{"compound": "chalcopyrite ZnGeP2", "space_group": "I-42d", "method": "RPBE", "elastic constant C33 [GPa]": 112, "elastic constant C44 [GPa]": 60.2, "elastic constant C66 [GPa]": 58.8}
{"compound": "neodymium(III) phosphate", "space_group": "P21/c", "method": "HSE06+D3", "lattice constant a [Å]": 6.365, "lattice constant b [Å]": 6.927, "lattice constant c [Å]": 8.085, "cell angle β [degrees]": 126.25, "lab value": "b = 6.956 Å (powder X-ray diffraction, on the paper's own axes)"}